Computed values

* NiS₈Ti₄ in C2/m: r²SCAN volume 17.6 A^3/atom
* NaNb3O8 in Ibam: r²SCAN volume 11.2 A^3/atom [experiment: volume = 11.08 Å³/atom (diffraction)]
* As₂CuLu in P4/nmm: r²SCAN volume 17.9 A^3/atom
* DyN₂Ta in Pnma: r²SCAN volume 12.5 A^3/atom
* CdGaAsS in Pca21: HSE06+D3 volume 23.1 A^3/atom
* AlCoFe₂ in P4/nmm: r²SCAN volume 11.7 A^3/atom
* SrSn3S4 in R-3m: r2SCAN+rVV10 volume 25.2 A^3/atom
* LaNi₄Zn₈ in I4/mmm: r²SCAN volume 14.2 A^3/atom
* Ge₃Hf₅ in P6₃/mcm: r²SCAN volume 18.9 A^3/atom
* GeHg₂O₄ in Pnma: HSE volume 17.3 A^3/atom [experiment: GeHg2O4 (Fddd): volume = 14.35 Å³/atom (diffraction)]
* Y3InO6 in Ia-3: HSEsol volume 14.1 A^3/atom
* stannite Cu₂GeS₄Zn in I4̄2m: r2SCANh volume 18.5 A^3/atom
* CaGaGe in P63/mmc: GGA-PBEsol volume 21.5 A^3/atom [experiment: volume = 22.31 Å³/atom (diffraction)]
* Ba2VN3 in Cmce: r2SCAN+rVV10 volume 18.2 A^3/atom
* F₈In₂Mg in C2/m: r2SCAN+rVV10 volume 12.1 A^3/atom
* Aurivillius-phase BaBi₂Nb₂O₉: HSEsol volume 13.2 A^3/atom
* C₅NbTi₅ in Cm: r²SCAN volume 11.3 A^3/atom
* C₄Nb₃Zr in R3̄m: r²SCAN volume 11.7 A^3/atom
* GaAlBr4 in Pnna: HSE volume 37.1 A^3/atom
* rhombohedral BiFeO₃: r2SCANh volume 12.4 A^3/atom [experiment: volume = 12.46 Å³/atom (298 K, diffraction)]
* AgCuCdSiTe4 in I-4: HSE volume 29.9 A^3/atom
* CsCl-type PdYb: r²SCAN volume 20.8 A^3/atom [experiment: volume = 20.35 Å³/atom (diffraction)]
* HfN₂Zn in P3m1: r2SCANh volume 12.0 A^3/atom
* ordered ZnSnAs₁.₅P₀.₅ in C2: r2SCAN+rVV10 volume 24.3 A^3/atom